Calculated properties

compound  symmetry  system  functional  remark  result  experiment
Ga2InBP4  #156  Pb_In, 1 in 4  DFT-PBE  doubtful  DOS near E_F (about ±0.4 eV) 0.123 states/eV per atom  -
Ti2Cu  I4/mmm  Hf substituting for Ti, 1 in 18  DFT (r2SCAN)  -  DOS near E_F (about ±0.4 eV) 0.650 states/eV per atom  -
Mo3ZrTe8  #6  -  DFT (r2SCAN)  -  DOS near E_F (about ±0.4 eV) 0.478 states/eV per atom  -
AuCuSb  Pmm2  -  DFT-PBEsol  -  DOS near E_F (about ±0.4 eV) 0.338 states/eV per atom  -
Ir  #63  -  DFT-PBE  -  DOS near E_F (about ±0.4 eV) 1.249 states/eV per atom; intraband plasma frequency ω_p (isotropic average) 9.143 eV; (ρλ)_avg over directions 3.872 10⁻¹⁶ Ω m²  Ir (Fm-3m): product of resistivity and mean free path = 3.8 10⁻¹⁶ Ω m² (film, 295 K, by Fuchs' model, Fuchs-Sondheimer fit of resistivity against thickness)
Al2GaScP4  #123  V_P (q = 0) (next to 4 Al, 1 Ga and 1 Sc), under +3% of biaxial strain in the (001) plane, 32-atom cell  DFT-PBE  -  DOS near E_F (about ±0.4 eV) 0.238 states/eV per atom  -
spinel Ti2CuS4  #227  -  DFT-PBEsol  doubtful  DOS near E_F (about ±0.4 eV) 0.457 states/eV per atom  -
Ga2Li2SiGe  #115  Ge_Ga (q = 0), 24-atom cell  DFT-PBEsol  -  DOS near E_F (about ±0.4 eV) 0.181 states/eV per atom  -
Mo3TaS5Se3  #6  -  DFT-PBE  -  DOS near E_F (about ±0.4 eV) 0.228 states/eV per atom  -
NiCo3Si8  #221  V_Co (q = 0), 24-atom cell  DFT-PBEsol  -  DOS near E_F (about ±0.4 eV) 0.273 states/eV per atom  -
Sn5Ge4Si  #8  -  PBE+D3(BJ)  -  DOS near E_F (about ±0.4 eV) 0.098 states/eV per atom  -
WRe2S6  -  sheet  RPBE  -  DOS near E_F (about ±0.4 eV) 0.675 states/eV per atom  -
AlHf  #123  Nb_Hf, 25% Nb  DFT (r2SCAN)  -  DOS near E_F (about ±0.4 eV) 0.578 states/eV per atom  -
NbZrO4  #115  -  DFT (r2SCAN)  doubtful  DOS near E_F (about ±0.4 eV) 0.501 states/eV per atom  -
Ag3Ti  #221  Hf_Ti, 25% Hf  DFT (r2SCAN)  -  DOS near E_F (about ±0.4 eV) 0.793 states/eV per atom; degree of spin polarisation around E_F 22.08 %; net spin magnetisation per cell 6.344 μ_B; maximum site-projected spin moment 1.533 μ_B  -
InAlNb6  #200  -  revPBE  -  DOS near E_F (about ±0.4 eV) 1.248 states/eV per atom  -
SnSi3CGe3  #25  -  DFT (LDA)  -  DOS near E_F (about ±0.4 eV) 0.155 states/eV per atom  -
Ti3ZrSi8  #8  Hf_Ti (site 2 of 2), 1 in 6  DFT-PBE  -  DOS near E_F (about ±0.4 eV) 0.278 states/eV per atom  -
WNbSe4  #187  Mo_W, 1 in 4  r2SCAN+rVV10  -  DOS near E_F (about ±0.4 eV) 0.377 states/eV per atom  -
NiPd2IrGe2  #129  -  DFT-PBE  -  DOS near E_F (about ±0.4 eV) 0.425 states/eV per atom  -
NaTl-type AlLi  -  Zn_Al, 12.5% Zn  DFT (r2SCAN)  doubtful  DOS near E_F (about ±0.4 eV) 0.150 states/eV per atom  -
WTaSe4  -  Sb_Ta in a sheet, 25% Sb  r2SCAN+rVV10  doubtful: the average over energy may be far from the value at the Fermi level itself, and can even change the other way  DOS near E_F (about ±0.4 eV) 0.246 states/eV per atom  -
tetragonal WSi2  #139  Re_W, 1 in 9  DFT-PBEsol  -  DOS near E_F (about ±0.4 eV) 0.150 states/eV per atom  -
Mg14HfSn  Amm2  -  DFT-PBE  -  DOS near E_F (about ±0.4 eV) 0.482 states/eV per atom  -